Simulation summary

[r²SCAN] Fe2Pt3Ni4 (C2/m): cell volume per atom = 13 Å³ per atom
[PET-OMat-S (machine-learned potential)] tetragonal Nb4CrSi3 (I4/mcm): cell volume per atom = 15 Å³ per atom
[GGA-PBEsol] orthorhombic HfZr5Al2N2 (Amm2): cell volume per atom = 17 Å³ per atom
[rev-vdW-DF2] triclinic Te2O3ClF (P1): cell volume per atom = 18 Å³ per atom
[PET-MAD-S 1.6 (machine-learned potential)] Sn5CdTeSe5 (Cm): cell volume per atom = 28 Å³ per atom
[HSE] orthorhombic chromium tetraboride (Immm): cell volume per atom = 7 Å³ per atom [observed: volume = 7.45 Å³/atom (diffraction)]
[r²SCAN] monoclinic Sb3Te2Se2 (C2/m): cell volume per atom = 32 Å³ per atom
[GGA-PBEsol] orthorhombic AgCuNiSn (Ama2): cell volume per atom = 15 Å³ per atom
[BLYP] monoclinic CdZnGe2O6 (C2/c): cell volume per atom = 14 Å³ per atom
[r²SCAN] monoclinic Lu4Te3O4 (C2/m): cell volume per atom = 20 Å³ per atom
[PBEsol+D3(BJ)] triclinic RbK3Sn2I12 (P1): cell volume per atom = 37 Å³ per atom
[PET-OMat-S (machine-learned potential)] monoclinic CoPTe (P21/c): cell volume per atom = 17 Å³ per atom
[HSE06+D3] Ti3Br5Cl (Cm): cell volume per atom = 22 Å³ per atom
[GGA-PBEsol] tetragonal MgScNi (P4/mmm): cell volume per atom = 17 Å³ per atom
[GGA-PBEsol] monoclinic SrAu2Sn2 (P21/m): cell volume per atom = 25 Å³ per atom
[r²SCAN] Pb2ZnHgTe4 (P2/m): cell volume per atom = 30 Å³ per atom
[GGA-PBEsol] monoclinic MgZnS2 (Cm): cell volume per atom = 21 Å³ per atom
[GFN1-xTB (tight binding)] B4As3P (P-43m): cell volume per atom = 13 Å³ per atom
[SevenNet-0 (machine-learned potential)] MoCoNi2Si5 (Imm2): cell volume per atom = 13 Å³ per atom
[DFT-LDA] rhombohedral Cs2K2CdP2 (R-3m): cell volume per atom = 37 Å³ per atom
[r²SCAN+D4] SrZnO2 (Pnma): cell volume per atom = 14 Å³ per atom [observed: volume = 13.90 Å³/atom (diffraction)]
[HSE] orthorhombic sodium monophosphide (P212121): cell volume per atom = 21 Å³ per atom [observed: volume = 21.60 Å³/atom (diffraction)]
[PET-OMat-S (machine-learned potential)] CeAg2In (Fm-3m): cell volume per atom = 23 Å³ per atom [observed: volume = 22.45 Å³/atom (diffraction)]
[PET-OMat-S (machine-learned potential)] Ca2SnTe3 (P-3m1): cell volume per atom = 33 Å³ per atom
[SevenNet-0 (machine-learned potential)] orthorhombic Pt2Co3Rh5Ni6 (Fmm2): cell volume per atom = 13 Å³ per atom
[GGA-PBEsol] tetragonal Ta3Ge2 (P4/mbm): cell volume per atom = 16 Å³ per atom
[MACE-MPA-0 (machine-learned potential)] RuPtAgAl6 (P4mm): cell volume per atom = 18 Å³ per atom
[PET-OMat-S (machine-learned potential)] orthorhombic PdNiPtSi2 (Pmc21): cell volume per atom = 14 Å³ per atom
[GGA-PBEsol] monoclinic Sc4Te4Se (C2/m): cell volume per atom = 25 Å³ per atom
[PET-MAD-S 1.6 (machine-learned potential)] tetragonal NbPd6Zn (P4/mmm): cell volume per atom = 15 Å³ per atom
[PET-OMat-S (machine-learned potential)] trigonal Sc9Bi3C2N (P-3m1): cell volume per atom = 19 Å³ per atom
[HSE] orthorhombic MgHgTe2 (Pmn21): cell volume per atom = 35 Å³ per atom